When KFeO2 (Pbca) is measured, the volume is 15.55 Å³/atom (diffraction). KFeO2 [Pbca, orthorhombic] was studied in r²SCAN0, where its volume equals 15.4 Å^3/atom. Experiment gives CsYHgSe3 (Cmcm) a volume of 30.65 Å³/atom (153 K, diffraction). CsYHgSe3 [Cmcm, orthorhombic] was studied in HSEsol, where its volume equals 30.6 Å^3/atom. When SbI3 (R-3) is measured, the volume is 42.20 Å³/atom (diffraction). trigonal SbI3 was studied in PBE0, where its volume equals 50.4 Å^3/atom. Measurements on CsB3O5 (P212121) find a volume of 13.35 Å³/atom (diffraction). CsB3O5 [P212121, orthorhombic] was studied in revTPSS, where its volume equals 14.1 Å^3/atom.